Calculated properties

* C (Fd-3m): MS2 calculated direct gap Eg,dir 6.687 eV [measured: smallest direct gap = 7.3 eV (ultraviolet reflectance with Kramers-Kronig analysis)]
* GaAlSe3 (C2/m), at 1 GPa: HSE06@PBE calculated direct gap Eg,dir 1.005 eV
* Li2H2OS (Pm): PBE0@PBE calculated direct gap Eg,dir 5.369 eV
* NaZnAs (P4/nmm): HSE06@PBE calculated direct gap Eg,dir 1.271 eV
* 1T-HfSe2 (P-3m1), (0001) biaxial strain, ε = +1.6%: GW (G₀W₀@PBE) calculated direct gap Eg,dir 2.144 eV [measured: unstrained HfSe2 (1T, P-3m1): smallest direct gap = 2.02 eV (reflectivity)]
* ordered Sc0.8Al0.2N (Immm): HSE03 calculated direct gap Eg,dir 1.643 eV
* CuAu-ordered Ga0.5Al0.5N: PBE+D3 calculated direct gap Eg,dir 2.655 eV
* Ga2BAs3 (Imm2), -3% biaxial strain parallel to (010), zero out-of-plane strain: HSE06@PBE calculated direct gap Eg,dir 1.421 eV
* BaCd2P2 (P-3m1), (0001) biaxial strain, ε = -0.8%: DFT-LDA calculated direct gap Eg,dir 0.756 eV [measured: unstrained BaCd2P2 (P-3m1): band gap = 1.46 eV (powder, photoluminescence)]
* ordered Sc0.8In0.2N (C2/m): DFT (PBEsol) calculated direct gap Eg,dir 1.313 eV
* zinc-blende GaP (F-43m): PBEsol+D3(BJ) calculated direct gap Eg,dir 2.030 eV [measured: smallest direct gap = 2.78 eV (zincblende, 300 K, at zone centre)]
* Li2TaNbO6 (R3), +1.6% biaxial strain in the (0001) plane: DFT-LDA calculated direct gap Eg,dir 3.493 eV
* α-rhombohedral B: HSE06 hybrid DFT calculated direct gap Eg,dir 2.377 eV [measured: B (amorphous): smallest direct gap = 2.08 eV (298 K, onset of direct absorption, tentative assignment, 0.37 um film, optical absorption)]
* 2H-Si0.5Ge0.5: HSE06 hybrid DFT calculated direct gap Eg,dir 1.061 eV
* orthorhombic GeS (Pnma): HSE06@PBE calculated direct gap Eg,dir 1.815 eV [measured: smallest direct gap = 1.7 eV (single crystal, 20 K, photoreflectance)]
* CdI2-type MgI2 (P-3m1): GW (G₀W₀@PBE) calculated direct gap Eg,dir 5.452 eV
* ordered W0.5Mo0.5S1.5Se0.5, 2D sheet, uniaxial ΔL/L0 = -0.8% along the in-plane direction orthogonal to a shortest lattice vector: PBE0@PBE calculated direct gap Eg,dir 2.906 eV
* SnO, 2D sheet, uniaxially strained by -3% along a shortest lattice vector: r2SCAN meta-GGA calculated direct gap Eg,dir 3.620 eV
* La2NiSnO6 (P2_1/c), (001)-layered antiferromagnetic order: DFT (PBE) calculated direct gap Eg,dir 1.462 eV
* BaZnOS (Cmcm), (100) biaxial strain, ε = +1.2%: PBE0@PBE calculated direct gap Eg,dir 4.484 eV
* CuGaW2O8 (P2), -2.4% uniaxial strain along [001]: DFT (PBE) calculated direct gap Eg,dir 0.728 eV
* B3N2P (Imm2), sheared by +3% between the [001] and [100] axes: GFN1-xTB (tight binding) calculated direct gap Eg,dir 3.681 eV
* Ba2PbSn3O9 (P4/mmm), uniaxially strained by +1% along [100]: DFT (PBE) calculated direct gap Eg,dir 1.198 eV
* AlTaO4 (P-4m2): GW (G₀W₀@PBE) calculated direct gap Eg,dir 4.537 eV